First-principles data

| Formula | Space group | System | Theory | Remark | Result | experiment |
|---|---|---|---|---|---|---|
| NbFePb$_2$O$_6$ | Fm$\bar{3}$m | - | r²SCAN | not the ground state | ρ 8.558 g/cm3; average nearest-neighbor distance 2.157 Å; a-axis length 7.998 Å; average distance from the Nb site to its 6 nearest neighbors 1.986 Å | PbNb0.5Fe0.5O3 (alloy, rhombohedral perovskite, R3m): density 8.47 g/cm³ (ceramic, 298 K, X-ray density, X-ray diffraction) |
| CoIrAgAl3 | I4/mmm | - | PBEsol+DMFT | - | largest long-lived d-shell local moment in the paramagnetic state 0.270 μB; maximum short-time (τ = 0) d-shell moment 1.343 μB; m*/m$_{band}$ 1.304 | - |
| Pt$_2$Y$_2$O$_5$ | P4$_2$/m | - | PET-OMat-S (machine-learned potential) | - | shear modulus (VRH average) 43.61 GPa; polycrystalline Young's modulus (Hill) 118.7 GPa; elastic stiffness constant C$_{11}$ 201.1 GPa; elastic stiffness constant C$_{12}$ 91.56 GPa; elastic stiffness constant C$_{13}$ 104.5 GPa; elastic stiffness constant C$_{33}$ 300.1 GPa | - |
| Co4SnGe | Pmc21 | - | PBEsol | - | ρ 9.694 g/cm3; average nearest-neighbor distance 2.413 Å; a-axis length 3.897 Å; b-axis length 7.376 Å; lattice constant c 5.090 Å; average distance from the Sn site to its 10 nearest neighbors 2.559 Å | - |
| Cd$_3$Hg$_2$SnSe$_6$ | C2 | - | r²SCAN | - | ρ 7.739 g/cm3; average nearest-neighbor distance 2.835 Å; a-axis length 7.033 Å; b-axis length 12.22 Å; lattice constant c 7.025 Å; interaxial angle β in the conventional cell 109.0 ° | - |
| CuHg2ScSe4 | Cm | - | PET-OMAD-S (machine-learned potential) | - | lowest q = 0 optical phonon frequency ν$_{opt}$ (minus sign if imaginary) 18.21 cm^-1 | - |
| Nb2V2Pt | Pm | Pm order with 52% unlike pairs | revTPSS | - | DOS within ~0.4 eV of E$_F$ 1.116 states/eV per atom | - |
| CoCu$_2$W | R$\bar{3}$m | - | PBEsol | - | ΔE$_f$ 0.4 eV atom⁻¹ | - |
| Hf$_7$Te | Fm$\bar{3}$m | - | r²SCAN | - | ρ 13.16 g/cm3 | - |
| ScHI$_2$ | R3m | shear strain of +1.5% between the [1$\bar{1}$00] and [0001] directions | HSE03 | - | calculated band-gap energy 2.7 eV | - |
| Ge$_3$Si$_2$C | Cm | biaxial ε$_∥$ = -1%, (001) plane | r²SCAN | - | a-axis length 12.15 Å; b-axis length 3.591 Å; lattice constant c 5.249 Å; ρ 4.573 g/cm3; average nearest-neighbor distance 2.129 Å; d$_{min}$(C–first shell) 2.008 Å | - |
| In$_{12}$NiCo$_3$ | Amm2 | - | SG4 | - | DOS within ~0.4 eV of E$_F$ 0.466 states/eV per atom | - |
| C$_5$FeO$_5$ | C2/c | biaxial ε$_∥$ = -1.2%, (100) plane | HSE06+D3 | - | a-axis length 11.79 Å; b-axis length 6.664 Å; lattice constant c 9.194 Å; ρ 1.894 g/cm3; average nearest-neighbor distance 1.202 Å; d$_{min}$(C–first shell) 1.141 Å | C5FeO5 (C2/c): a = 11.71, b = 6.8, c = 9.28 Å (X-ray diffraction, on the paper's own axes) |
| Ge$_6$Se$_5$Te | C2/m | ε = +1% along [010], all other strain components zero | GW (G0W0 from r2SCAN) | doubtful: the gap is so narrow that the bands may be crossed or inverted | calculated smallest direct gap 0.093 eV | - |
| BiScPb$_2$O$_6$ | R$\bar{3}$ | ε = +1.5% along [0001], all other strain components zero | HSE06 | - | calculated band-gap energy 2.8 eV | - |
| SrCa3Ru2Ga2 | Cm | +2.25% shear strain between [010] and [100] | r²SCAN | - | DOS within ~0.4 eV of E$_F$ 0.638 states/eV per atom; energy relative to the unstrained structure 0.905 meV atom⁻¹; shear stress 0.412 GPa | - |